Simulation summary

DFT (LDA) gives CuAl (space group P2/m) an electronic DOS in a window of about ±0.2 eV centered on the Fermi energy of 0.329 states/eV per atom.
DFT-r2SCAN predicts that tetragonal diplatinum silicide (under biaxial strain of +3% in the (001) plane) has an electronic DOS in a window of about ±0.2 eV centered on the Fermi energy of 0.452 states/eV per atom, a Fermi velocity averaged over the Fermi surface of 6.344 10⁵ m/s, a Drude ħω_p (rms average over x, y and z) of 6.841 eV, a basal-plane Drude plasma energy ħω_p of 7.205 eV, an intraband plasma energy for polarisation parallel to the c axis of 6.049 eV and a direction-averaged ρλ of 9.672 10⁻¹⁶ Ω m².
DFT-PBEsol predicts that YPd2In (space group Fm-3m) has an electronic DOS in a window of about ±0.2 eV centered on the Fermi energy of 0.500 states/eV per atom, a Fermi velocity averaged over the Fermi surface of 6.639 10⁵ m/s, a Voigt–Reuss–Hill shear modulus of 34.45 GPa, a Hill-averaged Young's modulus of 94.26 GPa, a C11 of 150.8 GPa and a C12 of 103.2 GPa.
PBE+SOC predicts that AlB2-type hafnium diboride (space group P6/mmm) has an electronic DOS in a window of about ±0.2 eV centered on the Fermi energy of 0.099 states/eV per atom.
DFT-PBE predicts that scandium(II) hydride (ScH2) (space group Fm-3m) (same cell size and shape as TiH2) has an electronic DOS in a window of about ±0.2 eV centered on the Fermi energy of 0.194 states/eV per atom and a Fermi velocity averaged over the Fermi surface of 6.378 10⁵ m/s.
DFT (LDA) predicts that L12 scandium trialuminide (space group Pm-3m) (under biaxial strain of -4.5% in the (110) plane) has an electronic DOS in a window of about ±0.2 eV centered on the Fermi energy of 0.313 states/eV per atom, a Fermi velocity averaged over the Fermi surface of 6.966 10⁵ m/s, an E(ε) − E(0) of 51.23 meV per atom and a mean biaxial stress (tension positive) of -11.83 GPa.
DFT-r2SCAN predicts that ω-titanium (+1% [1-100] uniaxial strain) has an electronic DOS in a window of about ±0.2 eV centered on the Fermi energy of 0.792 states/eV per atom, a Fermi velocity averaged over the Fermi surface of 2.155 10⁵ m/s, a Drude ħω_p (rms average over x, y and z) of 2.621 eV, a direction-averaged ρλ of 20.46 10⁻¹⁶ Ω m², an E(ε) − E(0) of 0.907 meV per atom and an axial stress under uniaxial loading (tensile positive) of 1.744 GPa. In the lab, unstrained Ti (P63/mmc) shows a plasma energy of 2.52 eV (Drude fit by eye to infrared optical constants).
DFT-r2SCAN predicts that rutile iridium(IV) oxide has an electronic DOS in a window of about ±0.2 eV centered on the Fermi energy of 0.479 states/eV per atom.
DFT-PBEsol gives WMoN (space group R3m) (same cell size and shape as TaMoN) an electronic DOS in a window of about ±0.2 eV centered on the Fermi energy of 0.582 states/eV per atom, a Fermi velocity averaged over the Fermi surface of 3.914 10⁵ m/s, a Drude ħω_p (rms average over x, y and z) of 4.521 eV, a basal-plane Drude plasma energy ħω_p of 4.841 eV, an intraband plasma energy for polarisation parallel to the c axis of 3.801 eV and a direction-averaged ρλ of 10.58 10⁻¹⁶ Ω m².
DFT (LDA) gives CaPd2 (space group Fd-3m) (same cell size and shape as CaAl2) an electronic DOS in a window of about ±0.2 eV centered on the Fermi energy of 0.598 states/eV per atom.
DFT-PBEsol predicts that hcp osmium has an electronic DOS in a window of about ±0.2 eV centered on the Fermi energy of 0.583 states/eV per atom, a Fermi velocity averaged over the Fermi surface of 8.022 10⁵ m/s, a Voigt–Reuss–Hill shear modulus of 280.4 GPa, a Hill-averaged Young's modulus of 694.9 GPa, a C11 of 802.6 GPa and a C12 of 253.0 GPa. Experimentally, it has a shear modulus of 275.2 GPa (single crystal, Hill average of measured single-crystal constants), a Young's modulus of 620 GPa (hexagonal, 298 K), a C11 of 749.5 GPa (single crystal, 300 K) and a C12 of 229.9 GPa (single crystal, 300 K).
DFT-PBEsol gives HfZrC2 (space group P4/mmm) (same cell size and shape as HfTaC2) an electronic DOS in a window of about ±0.2 eV centered on the Fermi energy of 0.136 states/eV per atom, a Drude ħω_p (rms average over x, y and z) of 3.384 eV, a basal-plane Drude plasma energy ħω_p of 3.408 eV, an intraband plasma energy for polarisation parallel to the c axis of 3.336 eV, a direction-averaged ρλ of 28.50 10⁻¹⁶ Ω m² and a resistivity–mean free path product in the basal plane of 28.33 10⁻¹⁶ Ω m².
DFT (LDA) gives Heusler ZrNi2In an electronic DOS in a window of about ±0.2 eV centered on the Fermi energy of 0.775 states/eV per atom and a Fermi velocity averaged over the Fermi surface of 3.444 10⁵ m/s.
PW91 gives Ti2Cd (space group I4/mmm) (ε_biax = +1.6% in the (001) plane, all other strains zero) an electronic DOS in a window of about ±0.2 eV centered on the Fermi energy of 0.667 states/eV per atom and a Fermi velocity averaged over the Fermi surface of 2.687 10⁵ m/s.
DFT (LDA) gives fluorite-type cobalt disilicide (space group Fm-3m) an electronic DOS in a window of about ±0.2 eV centered on the Fermi energy of 0.332 states/eV per atom, a Fermi velocity averaged over the Fermi surface of 7.686 10⁵ m/s, a Drude ħω_p (rms average over x, y and z) of 6.577 eV and a direction-averaged ρλ of 9.079 10⁻¹⁶ Ω m². As measured, it has a plasma energy of 5.8 eV (optical).
DFT-PBEsol predicts that AlB2-type zirconium boride has an electronic DOS in a window of about ±0.2 eV centered on the Fermi energy of 0.103 states/eV per atom, a Voigt–Reuss–Hill shear modulus of 242.8 GPa, a Hill-averaged Young's modulus of 550.5 GPa, a C11 of 585.8 GPa, a C12 of 58.06 GPa and a C13 of 129.5 GPa. In the lab, it shows a shear modulus of 225 GPa (298 K, common value for TiB2, ZrB2 and HfB2), a Young's modulus of 500 GPa (298 K, common value for TiB2, ZrB2 and HfB2), a C11 of 568 GPa (hexagonal), a C12 of 57 GPa (hexagonal) and a C13 of 120.5 GPa (single crystal, 300 K).